orthorhombic InBAsP [Pmn2_1] by PET-MAD-S 1.6 (machine-learned potential) -> volume 19 Å³/atom
orthorhombic PdNiSi2 [Pmn2_1] by DFT (LDA) -> volume 13 Å³/atom
GeSiC2 [R3m] by PET-OMAD-S (machine-learned potential) -> volume 11 Å³/atom
monoclinic ordered Ta0.5Nb2.5CN2 [Cm] by DFT-PBE -> volume 12 Å³/atom
Ba2HfPbO6 [P4/mmm] by MACE-MPA-0 (machine-learned potential) -> volume 16 Å³/atom
TiTaO4 [P4/mmm] by MACE-MPA-0 (machine-learned potential) -> volume 10 Å³/atom
monoclinic Zr5CN4 [C2/m] by PET-OMAD-S (machine-learned potential) -> volume 12 Å³/atom
tetragonal silicon(IV) sulfide by DFT-PBEsol -> volume 22 Å³/atom; vs lab value: volume = 21.34 Å³/atom (diffraction)
NaLiSiH6 [F-43m] by MACE-MPA-0 (machine-learned potential) -> volume 10 Å³/atom
rock-salt GeC [Fm-3m] by RPBE -> volume 11 Å³/atom
MgCdO2 [P3m1] by SevenNet-0 (machine-learned potential) -> volume 15 Å³/atom
rock salt potassium hydride by DFT-PBEsol -> volume 22 Å³/atom; vs lab value: volume = 23.15 Å³/atom (diffraction)